crystal, symmetry, theory, volume [Å3/atom], lab value
chalcopyrite MgSnP₂, -, r²SCAN, 25, -
Co₃Ni, "Pm-3n, no. 223", r²SCAN, 11, -
Mg2InTaO6, R3, r²SCAN, 11, -
RuOs₃Al₄Si₂, "Amm2, no. 38", r²SCAN, 13, -
Ti₃₃Ge₂Si₁₃, "F222, no. 22", r²SCAN, 16, -
Sr₂Pd₃H₉, "P4/mmm, no. 123", r²SCAN, 11, -
InAsS₃, "Cmc2₁, no. 36", vdW-DF-cx, 22, -
Y₂NiCrO₆, "P2₁/c, no. 14", r²SCAN+U, 11, -
Y₂Bi₁₂GeRuO₂₄, "R-3, no. 148", r²SCAN, 16, -
Sr2CaF6, Immm, r²SCAN+rVV10, 15, -
LiLu₁₅Ti₇MoO₄₀, "P1, no. 1", r²SCAN, 14, -
ferric hydroxysulfate (Fe(SO₄)(OH)), "P-1, no. 2", r²SCAN+U+rVV10, 10, -
IrSi₂₃O₄₇F, "Amm2, no. 38", r²SCAN0, 8, -
PtAu7, Fm-3m, r²SCAN, 17, -
VReCo₂B₂, "Pmn2₁, no. 31", r²SCAN, 10, -
Ni₅Mo₇O₂₆, "P2, no. 3", r²SCAN+U+rVV10, 12, -
anglesite (lead sulphate), "Pnma, no. 62", r²SCAN, 13, -
ScHf₂IrGeSi, "Cmcm, no. 63", r²SCAN, 18, -
Rb₂NaGdH₆, "Fm-3m, no. 225", r²SCAN, 19, -
Zr₃TiSb₅, "P6₃/mcm, no. 193", r²SCAN, 23, -
copper monoselenide (CuSe), "F-43m, no. 216", r²SCAN, 20, CuSe (P63/mmc): volume 19.31 Å³/atom (diffraction)
CoOs₃As₈, "C2/m, no. 12", r²SCAN, 17, -
CuInO3, P63/mmc, r²SCAN, 11, -
LuYAl₂O₆, "Pmn2₁, no. 31", r²SCAN, 10, -